Computed values

When unstrained FeVO4 (P-1) is measured, the ordered moment is 4.51 μB (for Fe, the largest of three sites, along the ellipse's major axis, at 2 K, by neutron diffraction).
Task: estimate the DFT-PBEsol result for FeVO4 (space group F222) (in the FeNbO4 lattice).
Answer: density of electronic states g(E) within roughly 0.4 eV on either side of the Fermi level 0.177 states/eV per atom and max. atomic spin moment m_s 3.741 μB